Computed values

Q: What does GFN1-xTB (tight binding) give for InGa3N3As in P3m1 (+2.4% uniaxial strain along [0001])?
A: The volume is 16.4 Å^3/atom.

Task: estimate the GGA-PBE result for tetragonal SiO2 (silicon dioxide) in I-4m2 (remark: doubtful: it includes the strain energy of another functional's geometry).
Answer: formation energy from the elements -2.62 eV atom⁻¹
As measured, SiO2 (alpha, P3121) has a formation enthalpy of -910.94 kJ/mol (298 K).

Q: What does GGA-PBEsol give for orthorhombic Cs2LiVO4 in Cmc21 (biaxially strained by -2% in the (001) plane)?
A: The theoretical min. direct gap is 4.010 eV.

Q: What does MACE-MPA-0 (machine-learned potential) give for tetragonal Fe2Co2N in P4/mmm?
A: The B0 is 211 GPa.

Task: estimate the GGA-PBEsol result for Ge3Si13 in Cm.
Answer: hole effective mass (harmonic mean over directions) 0.190 m_e

Q: What does GGA-PBE give for B2AlP2As in P3m1?
A: The crystal density is 3.342 g/cm3, the average distance from each atom to its closest neighbor is 2.044 Å, the length of lattice vector a is 3.484 Å, the length of lattice vector c is 8.768 Å and the avg. NN distance at the B site (4 neighbors) is 2.080 Å.

Q: What does GGA-PBEsol give for trigonal InAl3N4 in P3m1 (P = 4 GPa) (remark: without LO-TO splitting)?
A: The highest phonon wavenumber at q = 0 (without LO–TO splitting) is 826 cm⁻¹.

Task: estimate the GGA-PBE result for La2Ag4PbGa in R-3m.
Answer: formation energy from the elements -0.31 eV atom⁻¹

Task: estimate the GGA-PBE result for cubic CuO2 (copper dioxide) in Fd-3m (biaxially strained by -1% in the (001) plane).
Answer: volume 11.9 Å^3/atom
In the lab, unstrained CuO2 (Fmmm) shows a volume of 18.93 Å³/atom (diffraction).

Q: What does GGA-PBEsol give for BaCaSn2O6 in P4/mmm?
A: The B0 is 156 GPa.

Q: What does optB86b-vdW give for hexagonal Na2CdSn in P63/mmc?
A: The formation energy from the elements is -0.22 eV atom⁻¹.

Q: What does PW91 give for orthorhombic GeTi3O8 in Cmmm (remark: doubtful: it includes the strain energy of another functional's geometry)?
A: The formation energy from the elements is -2.68 eV atom⁻¹.